| compound | symmetry | case | theory | remark | result | experiment |
|---|---|---|---|---|---|---|
| MoN | Cmcm | - | r²SCAN+D3(BJ)-ATM | - | density of states within about 0.4 eV of the Fermi energy 0.374 states/eV per atom | - |
| gamma-TeO2 | No. 19 | - | mBEEF | - | calculated largest energy gap near the Fermi level 3.461 eV; calculated HOMO-LUMO energy gap ΔEHL 3.461 eV | TeO2 (P41212): band gap = 3.58 eV (powder, 295 K, diffuse reflectance) |
| Sr3MnN3 (0001) | No. 176 | 7.8 Å thin film | HSE06 | doubtful | calculated energy band gap 0.43 eV | - |
| Hf3Cr2N5 | No. 139 | - | r²SCAN+rVV10 | - | total magnetic moment per atom 0.60 Bohr magnetons per atom | - |
| Mg5PdZn2 | Fmmm | neutral Pd vacancy, 32-atom cell | r²SCAN+SOC | - | density of states within about 0.4 eV of the Fermi energy 0.302 states/eV per atom | - |
| Co2AgCu4 | R3m | Fe substituting for Co (site 1 of 2), 25% Fe | PBEsol | - | density of states within about 0.4 eV of the Fermi energy 0.704 states/eV per atom; spin polarization ratio near the Fermi energy -52.15 %; total spin magnetic moment of the cell 7.344 μB; largest atomic spin magnetic moment 2.525 μB | - |
| Y2PtTe | No. 166 | - | PET-MAD-S 1.6 (machine-learned potential) | - | lowest optical phonon frequency at Γ (imaginary shown as negative) 85.03 cm^-1 | - |
| Ni6ZnAl8 | No. 148 | Al-site Cu (Cu_Al) (11-fold site), on 1 of 16 sublattice sites | HISS | - | density of states within about 0.4 eV of the Fermi energy 0.268 states/eV per atom | - |
| MnFeAl2 | Fm-3m | (110) surface, 4.1 Å film | optPBE-vdW | - | WF 4.62 eV | - |
| ordered FeSbSe0.75S0.25 | No. 1 | - | MACE-MPA-0 (machine-learned potential) | - | mean atomic volume 17.7 A^3/atom | - |
| CdGa2GeO6 | No. 15 | - | vdW-DF2 | - | calculated energy band gap 1.75 eV | - |
| InAl2P2Sb | No. 8 | P-site Se (Se_P) (next to 3 Al and 1 In), on 1 of 12 sublattice sites | SCAN+rVV10 | doubtful: it includes the strain energy of another functional's geometry | energy of substitution 0.62 eV | - |
| La2BiO2 | No. 139 | neutral Bi vacancy (V_Bi), 25-atom supercell, referenced to the pure elements | HSE06 | doubtful: it includes the strain energy of another functional's geometry | ΔEf 1.23 eV | - |
| Fe2Co3Ge | No. 164 | - | PBEsol | without LO-TO splitting | top zone-centre optical mode 268 cm^-1 | - |
| ZnIn2Se4 | - | Ga substituting for Zn in a sheet, 1 in 4 | WC | doubtful | calculated largest energy gap near the Fermi level 0.544 eV | - |
| Ni2CuIn2 | - | (11-20) film, ≈8-Å-thick layer with the outermost In substituted by Al, indices in the ordered crystal's lattice basis | HISS | - | calculated energy band gap 0.00 eV | - |
| KInTe2 (100) | No. 140 | 4.3 Å thin film | PBEsol | - | calculated lowest direct band-gap energy E_dir 2.118 eV | - |
| Ca4SiGeO8 | Cmmm | - | r2SCAN | doubtful | directionally averaged hole effective mass (harmonic mean) 1.317 m_0 | - |
| LaPdAl2Ge | No. 5 | - | SevenNet-0 (machine-learned potential) | - | mean atomic volume 20.1 A^3/atom | - |
| YPdZn | No. 157 | Zn-site Au (Au_Zn), on 1 of 9 sublattice sites | PBEsol | - | energy of substitution -0.45 eV | - |
| KVN2 | I41/amd | - | WC | - | mean atomic volume 17.4 A^3/atom | - |
| Fe5Co3B8 | No. 6 | neutral Co vacancy (V_Co) (site 2 of 3), 32-atom supercell, referenced to the pure elements | vdW-DF-C09 | doubtful: it includes the strain energy of another functional's geometry | ΔEf 2.10 eV | - |
| TaSi2 | No. 151 | Ta-site Al (Al_Ta), on 1 of 9 sublattice sites | r2SCAN | - | energy of substitution 3.22 eV | - |
| SrMg2As2 | No. 164 | - | HSE06 | - | calculated lowest direct band-gap energy E_dir 2.317 eV | - |